DFT results

crystal  symmetry  case  theory  remark  calculated band gap [eV]  measured
zinc-blende tin monocarbide  -  -  GW (G₀W₀@PBE)  -  1.30  -
ordered Ge<sub>0.5</sub>Si<sub>0.5</sub>O<sub>2</sub>  P2<sub>1</sub>  -0.5% isotropic strain within the (001) plane  HSE06@PBE  -  6.10  -
Re$_{4}$STe$_{7}$  Cm, monoclinic  -  DFT-r2SCAN  -  0.00  -
trigonal trimagnesium dibismuthide  -  -  BLYP+D3(BJ)  doubtful: so small a gap may close between the k-points  0.02  Mg3Bi2 (amorphous): optical gap 0.15 eV (film, possibly lowered by composition fluctuations, optical measurements)
W<sub>2</sub>F<sub>5</sub>  C2/c  in the Cr<sub>2</sub>F<sub>5</sub> lattice  DFT-r2SCAN  doubtful: a missing or small moment may come from starting with too little spin, or none  0.00  -
VSeTe  -  nanosheet  DFT-PBE  doubtful: the gap is so narrow that the bands may be crossed or inverted  0.12  -
Ge<sub>4</sub>SnSeTe<sub>4</sub>  P4mm  -  DFT (LDA)  -  0.00  -
WMoSe<sub>3</sub>Te  P3m1  -3.6% (0001) biaxial strain, out-of-plane dimension fixed  HSE06@PBE  -  1.03  -
TiSi2O6  C222  on the lattice of SnSi2O6  DFT-PBEsol  -  4.06  -
PbSnSSe  Pm  -3% biaxial strain in the (001) plane  B3PW91  -  1.09  -
rhombohedral chromic bromide  -  -0.5% isotropic strain within the (0001) plane  r2SCAN+rVV10  -  1.94  unstrained CrBr3 (R-3): optical gap 1.68 eV (4.2 K, optical absorption)
Ga<sub>5</sub>AlN<sub>6</sub>  P31m  +1.5% isotropic strain within the (0001) plane  HSE06@PBE  -  3.12  -
Cu<sub>2</sub>WS<sub>2</sub>Se<sub>2</sub>  -  nanosheet, +1.6% in-plane biaxial strain  WC  -  1.36  -
Al<sub>3</sub>As<sub>2</sub>Sb  P3m1  -  DFT-r2SCAN  -  1.05  -
ScSb3SeTe5  Pm  -  DFT-HSE06  -  0.72  -
ordered Cd<sub>0.5</sub>Zn<sub>0.5</sub>O  P4/mmm  -  PBE+D3(BJ)  -  0.00  -
Al4P3Sb  Cm  +3.6% shear strain between [010] and [001]  DFT-r2SCAN  -  0.87  -
SiGe  Pmm2  -  DFT-PBE  -  0.49  Si0.5Ge0.5 (alloy, amorphous): optical gap 1.45 eV (film, hydrogenated a-Si,Ge:H, about 50 at.% Ge, glow discharge, Tauc plot)
ordered HfS<sub>1.5</sub>Se<sub>0.5</sub>  -  nanosheet  r2SCAN+SOC  -  1.26  -
CaAl2ZrO6  R32  -  DFT-HSE06  -  5.20  -
HfSeTe  -  nanosheet  DFT-HSE06  -  0.16  -
In<sub>6</sub>Ga<sub>2</sub>Se<sub>5</sub>S<sub>3</sub>  Pm  -2.4% isotropic strain within the (001) plane  HSE06@PBE  -  1.73  -
RbWN<sub>2</sub>F  P4/mmm  -  DFT-r2SCAN  -  0.00  -
cubic hafnium dioxide  Fm-3m  -  HSE06@PBE  -  5.50  HfO2 (phase not stated): band gap 6.0 eV (gate dielectric)